r²SCAN gives hexagonal PdBaS [#194] a calculated electronic band gap of 0.2 eV.

HSE06 predicts that Zn3Sn3Sb6O16 [Pccm] has a calculated electronic band gap of 2.4 eV.

DD-RSH-CAM with spin-orbit coupling gives B2TeF6 [C2] a calculated electronic band gap of 2.5 eV.

PBE0 gives monoclinic Hf7YSr16O32 [#6] a calculated electronic band gap of 2.5 eV.

r²SCAN gives hexagonal Hf5BSb3 [#193] a calculated electronic band gap of 0.0 eV.

HSE06 with spin-orbit coupling gives NaSbTe2 [R-3m] a calculated electronic band gap of 1.0 eV. Experimentally, NaSbTe2 (alloy, Fm-3m) has a band gap of 0.47 eV.

an optimally tuned hybrid with spin-orbit coupling predicts that monoclinic Y2GeO5 [#15] has a calculated electronic band gap of 6.9 eV.

evGW0 predicts that orthorhombic VCsO3 [#57] has a calculated electronic band gap of 6.3 eV. Experimentally, it has an optical gap of 3.4 eV (approximate absorption edge).

HSE06 gives tetragonal SnCa2SrTe4 [#139] a calculated electronic band gap of 1.3 eV.

DD-RSH-CAM with spin-orbit coupling predicts that trigonal LuBaHO2 [#154] has a calculated electronic band gap of 6.4 eV.

HSE06 gives rhombohedral Ga3O3N [#166] a calculated electronic band gap of 3.4 eV.

HSE06 predicts that triclinic Sn4MoBa12P11 [#1] has a calculated electronic band gap of 0.5 eV.

HSE06 predicts that monoclinic Zn5Te4Se [#4] has a calculated electronic band gap of 2.2 eV.

r2SCAN+rVV10 gives tetragonal CoZnSe2 [#122] a calculated electronic band gap of 1.3 eV.

HSE06 predicts that tetragonal AlGaTl2Te4 [#121] has a calculated electronic band gap of 1.0 eV.

HSE06 gives rhombohedral TaAgO3 [#148] a calculated electronic band gap of 4.0 eV.

r2SCAN+rVV10 predicts that NH4InSeS [I212121] has a calculated electronic band gap of 2.1 eV.

HSE06 gives CdZnO2 [R-3m] a calculated electronic band gap of 1.5 eV.

DD-r2SCANH with spin-orbit coupling predicts that orthorhombic GaZn2SbN4 [#33] has a calculated electronic band gap of 2.1 eV.

HSE06 gives monoclinic Be2CdMgTe4 [#7] a calculated electronic band gap of 2.8 eV.

r2SCAN+rVV10 predicts that orthorhombic YCaSrKTe4 [#74] has a calculated electronic band gap of 1.8 eV.

r²SCAN gives Ta3C2S2 [P3m1] a calculated electronic band gap of 0.0 eV.

HSE06 gives triclinic Ti7Mg3LiSiO16 [#1] a calculated electronic band gap of 2.0 eV.

HSEsol gives monoclinic CuPb3K5I12 [#6] a calculated electronic band gap of 3.4 eV.

HSE06 gives orthorhombic Cs2GeAs2 [#72] a calculated electronic band gap of 1.6 eV.

HSE06 predicts that hexagonal LaCa3N3 [#194] has a calculated electronic band gap of 1.8 eV.

PBE0 predicts that tetragonal BaLi2GeS4 [#121] has a calculated electronic band gap of 4.0 eV. Measurements on it find a band gap of 3.66 eV (powder).

G0W0 from HSE06 with spin-orbit coupling predicts that tetragonal Cr16AuBi3Ag3NaO56 [#79] (start: HSE06) has a calculated electronic band gap of 2.6 eV.

HSE06 predicts that monoclinic PrLiO2 [#14] (remark: 4f levels left out) has a calculated electronic band gap of 4.9 eV.

r²SCAN predicts that Mn3Fe3SiBP [P-6] has a calculated electronic band gap of 0.0 eV.

HSE06+D3 predicts that LiMg2InTe4 [I-4] has a calculated electronic band gap of 2.6 eV.

HSE06 predicts that wurtsalt ZnZrN2 [P3m1] has a calculated electronic band gap of 3.2 eV.